Computed values

Crystal	Space group	Case	Theory	Remark	Result	expt.
CuFeS2	I-42d	-	r2SCAN meta-GGA	-	calculated band gap 0.48 eV	band gap 0.53 eV
scandium iridium telluride ScIrTe3	#148	-	r2SCAN+rVV10	-	heat of formation -0.74 eV/atom	-
Mn2HTeBr	#107	-	r2SCAN+rVV10	-	cell volume per atom 21.5 Å³ per atom	-
indium vanadium oxide InVO4	#12	-	DD-RSH-CAM with spin-orbit coupling	-	calculated bandgap difference (lowest direct − fundamental, DD-RSH-CAM) 0.17 eV	-
copper ruthenium oxide Cu2Ru2O5	#12	-	r2SCAN meta-GGA	-	net magnetic moment μ 0.00 μ_B/atom	-
Sc2Se3	R-3c	-	r2SCAN meta-GGA	-	cell volume per atom 24.3 Å³ per atom	-
Y-Mn-Al compound YMnAl4	#216	-	r2SCAN meta-GGA	-	heat of formation -0.24 eV/atom	-
FeNbO2F4	Pc	-	r2SCAN+U+rVV10	-	maximum on-site magnetic moment 4.08 Bohr magnetons; saturation magnetic polarisation Js 0.00 T; FM stabilisation energy against the most favourable competing order -61 meV per magnetic atom	-
copper gallium silicide CuGa2Si2	#63	-	r2SCAN meta-GGA	-	net magnetic moment μ 0.00 μ_B/atom	-
ScCoAsTe	#156	-	r2SCAN meta-GGA	-	ρ_calc 5.72 g/cm³; formation energy with respect to competing phases 178 meV per atom; E_coh 4.23 eV/atom; density of states at the Fermi level 0.28 per eV per atom	-
Hf-Mn compound HfMn	#12	-	r2SCAN meta-GGA	the magnetic order is undecided	maximum on-site magnetic moment 3.27 Bohr magnetons; saturation magnetic polarisation Js 0.17 T; magnitude of the spin polarization at the Fermi level 12 %	-
niobium manganese beryllium germanide Nb6Mn6BeGe5	#189	double counting: fixed, bands: r2scan, kelvin: 600	r2SCAN+DMFT at 600 K with a fixed double counting, paramagnetic	-	gap in the paramagnetic DMFT spectral function 0.0 eV; largest long-time local moment (z component, paramagnetic DMFT) 0.85 Bohr magnetons; highest DMFT-calculated instantaneous local moment along the quantization axis 2.21 Bohr magnetons	-
SrMnGa2O6	C2/c	-	r2SCAN+U	-	maximum on-site magnetic moment 2.58 Bohr magnetons; saturation magnetic polarisation Js 0.00 T; FM stabilisation energy against the most favourable competing order -3 meV per magnetic atom	-
Be4SiP4	P63mc	(10-10) surface	r2SCAN meta-GGA	-	VBM depth below vacuum 5.27 eV	-
Zn2SiO4-II	-	-	HSE06 hybrid DFT	-	calculated band gap 4.74 eV	Zn2SiO4 (willemite, R-3): band gap 5.4 eV
BiMo2O7	P21/m	-	r2SCAN+U+rVV10	the magnetic order is undecided	maximum on-site magnetic moment 0.21 Bohr magnetons; saturation magnetic polarisation Js 0.04 T; magnitude of the spin polarization at the Fermi level 13 %; FM stabilisation energy against the most favourable competing order 0.0 meV per magnetic atom	-
lithium cobalt rhodium fluoride LiCoRh2F12	#148	-	r2SCAN+U+rVV10	-	calculated band gap 0.00 eV	-
lithium gold telluride LiAuTe	#216	(110) face	r2SCAN+rVV10	-	surface energy σ 0.51 J/m²	-
yttrium silicide Y8Si	#57	-	r2SCAN meta-GGA	-	ρ_calc 4.29 g/cm³; formation energy with respect to competing phases 55 meV per atom; E_coh 4.36 eV/atom; density of states at the Fermi level 0.64 per eV per atom	-
AlPON2	Cc	-	r2SCAN meta-GGA	-	cell volume per atom 12.2 Å³ per atom	-
ordered Hf0.25Zr0.25Ti0.5Mn2	#160	-	r2SCAN meta-GGA	-	net magnetic moment μ 0.67 μ_B/atom	-
BaZnAs2O5	P3221	-	r2SCAN meta-GGA	-	cell volume per atom 15.7 Å³ per atom	-
Co-Pd-Pt-Be compound Co4Pd6Pt4Be	#139	-	r2SCAN meta-GGA	-	ρ_calc 13.64 g/cm³; formation energy with respect to competing phases 36 meV per atom; E_coh 4.82 eV/atom; density of states at the Fermi level 0.83 per eV per atom	-
Ag-Bi compound AgBi3	#6	-	r2SCAN+rVV10	-	cell volume per atom 30.9 Å³ per atom	-